We ran HSE06 on C<sub>15</sub>H<sub>12</sub>N<sub>4</sub>O<sub>2</sub> in #2 and found that its computed E<sub>gap</sub> is 2.8 eV.
When CrCe<sub>2</sub>N<sub>3</sub> in #71 is calculated with HSE06, the computed E<sub>gap</sub> is 0.0 eV.
We ran r2SCAN+rVV10 on La6IrP2Se3 in C2/m and found that its computed E<sub>gap</sub> is 0.0 eV.
When Ta<sub>2</sub>CuS<sub>6</sub> in #12 is calculated with r2SCAN+rVV10, the computed E<sub>gap</sub> is 0.0 eV.
When SnIrRhLaP in #129 is calculated with HSE06, the computed E<sub>gap</sub> is 0.0 eV.
When Ni<sub>2</sub>ZrSi<sub>2</sub> in #129 is calculated with HSE06, the computed E<sub>gap</sub> is 0.0 eV.
We ran GW (G0W0@r2SCAN) on MnZn<sub>3</sub>Se<sub>4</sub> in #121 and found that its computed E<sub>gap</sub> is 2.7 eV.
When Mg<sub>3</sub>Ca<sub>4</sub>Sr<sub>2</sub>Ba<sub>3</sub>Si<sub>6</sub>O<sub>24</sub> in #143 is calculated with HSE06, the computed E<sub>gap</sub> is 6.8 eV.
We ran r²SCAN on NpTh<sub>2</sub>Ba<sub>3</sub>N<sub>6</sub> in #12 and found that its computed E<sub>gap</sub> is 0.0 eV.
We ran HSE06 on wolframite-type gallium orthotantalate and found that its computed E<sub>gap</sub> is 5.2 eV. When it is measured, the band gap is 4.61 eV (powder, diffuse reflectance).
When Cu<sub>2</sub>Fe<sub>5</sub>P<sub>6</sub>O<sub>24</sub> in #2 is calculated with HSE06, the computed E<sub>gap</sub> is 1.6 eV.
When Sr4PSe2Cl in I4/mmm is calculated with HSE06, the computed E<sub>gap</sub> is 2.0 eV.
When CuPdSr<sub>2</sub>P<sub>2</sub> in #187 is calculated with r²SCAN, the computed E<sub>gap</sub> is 0.0 eV.
When Ti<sub>2</sub>La<sub>3</sub>O<sub>7</sub> in #69 is calculated with r2SCAN+U, the computed E<sub>gap</sub> is 0.0 eV.
We ran r²SCAN on NiCe<sub>3</sub>Ge<sub>2</sub> in #62 and found that its computed E<sub>gap</sub> is 0.0 eV.
When AuPdSr in #74 is calculated with r²SCAN, the computed E<sub>gap</sub> is 0.0 eV.
When iron platinum in #51 is calculated with HSE06, the computed E<sub>gap</sub> is 0.0 eV. In the lab, FePt (P4/mmm) shows a band gap of 0 eV (metallic, no gap).
When AgYPbS<sub>3</sub> in #12 is calculated with HSE06, the computed E<sub>gap</sub> is 2.0 eV.
We ran HSE06 on V<sub>5</sub>Pb<sub>2</sub>O<sub>12</sub> in #13 and found that its computed E<sub>gap</sub> is 3.3 eV.
When PuFeK<sub>2</sub>O<sub>6</sub> in #225 is calculated with r2SCAN+U, the computed E<sub>gap</sub> is 1.6 eV.
We ran HSE06 on CrK<sub>2</sub>Se<sub>3</sub> in #15 and found that its computed E<sub>gap</sub> is 0.5 eV.
When Li4ScF7 in F-43m is calculated with HSE06, the computed E<sub>gap</sub> is 9.6 eV.
When CsNiUSe3 in Cmcm is calculated with HSE06, the computed E<sub>gap</sub> is 1.6 eV.
When VSnSe<sub>2</sub> in #166 is calculated with HSE06, the computed E<sub>gap</sub> is 0.0 eV.